GGA-PBEsol gives Fe2PtNi (space group No. 65) (-1.5% isotropic strain within the (010) plane) a magnetization M of 1.6 μB/atom. rev-vdW-DF2 predicts that B2NAs (space group No. 12) has a mean As-site bond distance (CN = 3) of 2.157 Å. GW (G₀W₀@PBE) predicts that BST50 (BaSrTi2O6) (space group No. 123) has a theoretical minimum direct band gap of 3.238 eV. In the lab, BaSrTi2O6 (alloy, Pm-3m) shows a smallest direct gap of 3.96 eV (film, optical transmittance). PET-OMat-S (machine-learned potential) predicts that LiCdAsO4 (space group No. 82) has an atomic volume of 15 A^3/atom. GGA-PBEsol predicts that rock-salt LaSe (space group Fm-3m) (at 1.5 GPa) (remark: without LO-TO splitting) has a maximum zone-center phonon frequency (no LO-TO splitting) of 194 cm^-1. GGA-PBE predicts that magnesium silicon nitride (MgSiN2) (space group No. 156) (remark: without LO-TO splitting) has a maximum zone-center phonon frequency (no LO-TO splitting) of 1026 cm^-1. Experiment gives MgSiN2 (wurtzite-derived orthorhombic, Pna21) a highest zone-centre phonon of 1026 cm⁻¹ (powder, Raman). MACE-MPA-0 (machine-learned potential) gives SRO (SrRuO3) (space group No. 12) (-2% isotropic strain within the (100) plane) an atomic volume of 13 A^3/atom. Experiment gives unstrained SrRuO3 (Pnma) a volume of 12.08 Å³/atom (diffraction). GGA-PBEsol predicts that NbAg (space group P4/nmm) (-1% biaxial strain in the (001) plane) has a N(E) within ~0.2 eV of EF of 0.825 states/eV per atom, an average vF of 3.944 10⁵ m/s, an energy relative to the unstrained structure of 2.569 meV per atom and a direction-averaged in-plane stress σip (positive for tension) of -2.491 GPa. revPBE gives ZrW3Si4 (space group No. 25) a N(E) within ~0.2 eV of EF of 0.429 states/eV per atom. HSE06@PBE predicts that RbLiMgF4 (space group No. 123) has a theoretical minimum direct band gap of 7.836 eV. MACE-MPA-0 (machine-learned potential) gives HfRu2IrO8 (space group No. 12) (uniaxially strained by -1.2% along [100]) an energy relative to the unstrained structure of 0.455 meV per atom and a uniaxial normal stress (compression negative) of -0.998 GPa. CHGNet 0.3.0 (machine-learned potential) predicts that Ni3Si (space group Pm-3m) (at 10 GPa) has an atomic volume of 10 A^3/atom. GGA-PBE predicts that La4Fe5As8 (space group Amm2) has an atomic volume of 19 A^3/atom. GW (G₀W₀@PBE) predicts that YInAlN3 (space group No. 156) (-1% isotropic strain within the (0001) plane) has a theoretical minimum direct band gap of 2.629 eV. GGA-PBEsol gives ScMg2Se3F (space group No. 187) an a-axis lattice constant of 3.788 Å, a c-axis length of 10.19 Å, a D_calc of 4.583 g/cm3, a mean nearest-neighbour distance of 2.551 Å, a minimum distance from Sc to its nearest neighbors of 2.187 Å and a longest Sc bond length in the first coordination shell of 2.187 Å. DFT-LDA gives Cu3TaSe2S2 (space group No. 35) (-1% isotropic strain within the (001) plane) an energy relative to the unstrained structure of 1.673 meV per atom and a direction-averaged in-plane stress σip (positive for tension) of -1.247 GPa. LAK gives ZrTaCN (space group R3m) a formation energy from the elements of -1.2 eV per atom. MACE-MPA-0 (machine-learned potential) gives ZrSiC2 (space group No. 186) an atomic volume of 13 A^3/atom. GGA-PBE predicts that Li2TaNbO6 (space group No. 146) (+1.5% isotropic strain within the (11-20) plane) has a hole effective mass (harmonic mean over directions) of 1.942 m0. MACE-MPA-0 (machine-learned potential) gives Sr2CuTeO6 (space group I4/m) (+2.4% biaxial strain in the (001) plane) an energy relative to the unstrained structure of 3.734 meV per atom and a direction-averaged in-plane stress σip (positive for tension) of 1.312 GPa. PET-OMat-S (machine-learned potential) gives Ni2Bi3 (space group No. 164) a formation energy from the elements of 0.2 eV per atom. GGA-PBE gives K2CuBiBr6 (space group No. 225) (at a pressure of 2 GPa) a theoretical bandgap of 0.6 eV. RPBE predicts that rutile tin dioxide (-1.5% isotropic strain within the (001) plane) (remark: without LO-TO splitting) has a maximum zone-center phonon frequency (no LO-TO splitting) of 725 cm^-1. As measured, unstrained SnO2 (rutile, P42/mnm) has a highest zone-centre phonon of 776 cm⁻¹ (single crystal, B2g, Raman). PBE+D3(BJ) gives Li4Ga4S3Se5 (space group No. 156) a formation energy from the elements of -0.6 eV per atom.